DFT results

compound; symmetry; case; functional; remark; highest phonon wavenumber at q = 0 (without LO–TO splitting) [cm-1]; measured
HfMoCN; P3m1; -; PET-OMat-S (machine-learned potential); without LO-TO splitting; 715; -
KLaSiSe₂S₂; P2₁; -; MACE-MPA-0 (machine-learned potential); without LO-TO splitting; 499; -
RhGa₂O₆; Pnnm; -; PET-OMat-S (machine-learned potential); without LO-TO splitting; 655; -
Ir₂Bi₅O₁₂; C2/m; -; MACE-MPA-0 (machine-learned potential); without LO-TO splitting; 498; -
RuNiF6; R-3; -; MACE-MPA-0 (machine-learned potential); without LO-TO splitting; 589; -
CoNi₂; Cmcm; -; r²SCAN; without LO-TO splitting; 284; -
Zn₃Se₂Te; P31m; -; PET-OMAD-S (machine-learned potential); without LO-TO splitting; 225; -
Mn2AlZn; P4/mmm; -; PET-OMat-S (machine-learned potential); without LO-TO splitting; 337; -
C₄H₅N₃Se; P1̄; at p = 1.5 GPa; r²SCAN+D3(BJ); without LO-TO splitting; 3227; -
Ti₃WCN₂; Imm2; -; PET-OMAD-S (machine-learned potential); without LO-TO splitting; 687; -
Ga₅Al₂As₃Sb₄; R3m; -; PET-OMat-S (machine-learned potential); without LO-TO splitting; 352; -
Nb₂Ga₃; P1̄; -; PET-MAD-S 1.6 (machine-learned potential); without LO-TO splitting; 259; -
C₅FeO₅; C2/c; at p = 4.5 GPa; PET-OMAD-S+D3(BJ) (machine-learned potential); without LO-TO splitting; 2122; C5FeO5 (C2/c) at ambient pressure: highest zone-centre phonon = 2116 cm⁻¹ (120 K, Raman spectroscopy)
CaTaNO2; Imma; -; SevenNet-0 (machine-learned potential); without LO-TO splitting; 935; -
RbPbBi; P6₃mc; -; PBEsol; without LO-TO splitting; 119; -
In₂Ga₄AlSb₇; R3m; -; PET-MAD-S 1.6 (machine-learned potential); without LO-TO splitting; 316; -
CTe₂; Cmce; at p = 6 GPa; HSE06+D3(BJ); without LO-TO splitting; 983; -
Zr5S8; R-3m; -; MACE-MPA-0 (machine-learned potential); without LO-TO splitting; 359; -
CaPbHgO₂Cl₂; Cm; -; PBEsol; without LO-TO splitting; 585; -
USAs; P4/nmm; -; r²SCAN; "doubtful; without LO-TO splitting"; 256; -
Zn₂BeCd₃Se₆; P3m1; -; PET-MAD-S 1.6 (machine-learned potential); without LO-TO splitting; 536; -
Sc2STe2; Cm; -; MACE-MPA-0+D3(BJ) (machine-learned potential); without LO-TO splitting; 308; -
CsHgZn₃As₃; Pmm2; -; PBEsol; without LO-TO splitting; 205; -
Ti₄Ni₃; P6/mmm; -; MACE-MPA-0 (machine-learned potential); without LO-TO splitting; 337; -
PuSb; P4/mmm; -; r²SCAN; "doubtful; without LO-TO splitting"; 121; -
C₁₄H₁₀Br₄FeS₉; P1̄; at p = 4 GPa; PET-OMat-S+D3(BJ) (machine-learned potential); without LO-TO splitting; 3082; -
LiGaC; P6₃/mmc; -; PET-OMAD-S (machine-learned potential); without LO-TO splitting; 659; -
TaCoPtAl₅; Pmm2; -; MACE-MPA-0 (machine-learned potential); without LO-TO splitting; 359; -
Zr₅Al₂Si₃; R3̄m; -; PET-OMat-S (machine-learned potential); without LO-TO splitting; 370; -
W₂TiTa₂C₅; R3m; -; SevenNet-l3i5 (machine-learned potential); without LO-TO splitting; 676; -
NbNiAs; P-62m; -; SevenNet-0 (machine-learned potential); without LO-TO splitting; 235; -
C18H10Cl2N2O4; P21/c; at 6 GPa; PET-MAD-S 1.6+D3(BJ) (machine-learned potential); without LO-TO splitting; 3300; -